DFT results

| compound | symmetry | case | theory | remark | V/N [Å³ per atom] | experiment |
|---|---|---|---|---|---|---|
| C6H10INO2 | P-1, no. 2 | at a pressure of 2 GPa | r2SCAN+rVV10 | - | 8.8 | C6H10INO2 (P-1) at ambient pressure: volume = 10.57 Å³/atom (293 K, diffraction) |
| Cu2LaSrGe12 | I4/mmm, no. 139 | under biaxial strain of +1% in the (100) plane | PET-OMat-S (machine-learned potential) | - | 21.0 | - |
| In9Au3SrBa2 | Fmm2, no. 42 | - | r²SCAN | - | 27.4 | - |
| ordered Cd0.75Hg0.25Se | Pmm2, no. 25 | - | r²SCAN | - | 29.1 | - |
| Mn2GaLiO6 | R3, no. 146 | spin polarisation off | GGA-PBEsol | - | 8.8 | - |
| InPbTe2 | P4/mmm | - | r²SCAN | - | 32.9 | - |
| Bi3SbO2S4 | Cm | - | r²SCAN | - | 23.7 | - |
| CuY3Se6 | P-1, no. 2 | under uniaxial strain of +3% in the [001] direction | GGA-PBEsol | - | 24.3 | - |
| Cs3TeO4F | I4/mcm, no. 140 | - | GGA-PBEsol | - | 23.1 | - |
| F | I4/mmm, no. 139 | - | r2SCAN+rVV10 | doubtful | 10.2 | - |
| Al6W2Ti | C222, no. 21 | - | PET-OMAD-S (machine-learned potential) | - | 15.5 | - |
| Sn2PbS3 | P-3m1, no. 164 | under uniaxial strain of -1.5% in the [1-100] direction | MACE-MPA-0 (machine-learned potential) | - | 25.7 | - |